First-principles data

Crystal  Symmetry  System  Functional  Result  experiment
calcite-type InBO3  -  -  PBEsol  average volume per atom 10 Å³/atom  volume = 10.36 Å³/atom (296 K, diffraction)
Ba4SrZr5O15  Cmmm, orthorhombic  -  rigid-ion Morse (force field)  bulk modulus 180 GPa  -
Cs2S3  Cmc21, orthorhombic  +5.4% shear strain between [010] and [001]  r2SCAN  orientationally averaged effective hole mass (harmonic average) 3.712 mₑ; strain energy per atom 2.028 meV per atom; shear component of the stress tensor 0.342 GPa  -
HfO2  P42/nmc, tetragonal  -  HSE06  calculated minimum direct band gap 6.478 eV  HfO2 (phase not stated): smallest direct gap = 5.9 eV
Li6CdZn  R-3m, rhombohedral  -1.2% biaxial strain in the (0001) plane  PBEsol  density of states N(E) averaged over approximately EF ± 0.2 eV 0.441 states/eV per atom; strain energy per atom 1.127 meV per atom; average in-plane normal stress (+ tensile, − compressive) -0.630 GPa  -
YScN2  P4/mmm, tetragonal  +1% uniaxial strain along [110]  vdW-DF2  strain energy per atom 1.077 meV per atom; σ (uniaxial, tension positive) 2.506 GPa  -
Sn2GePb  P3m1, trigonal  -3% uniaxial strain along [0001]  SCAN  density of states N(E) averaged over approximately EF ± 0.2 eV 0.157 states/eV per atom; average Fermi velocity 4.114 10⁵ m/s; σ (uniaxial, tension positive) -2.210 GPa  -
cubic perovskite SrNbO3  -  -  PBEsol  average volume per atom 13 Å³/atom  SrNbO3 (Pnma): volume = 13.07 Å³/atom (diffraction)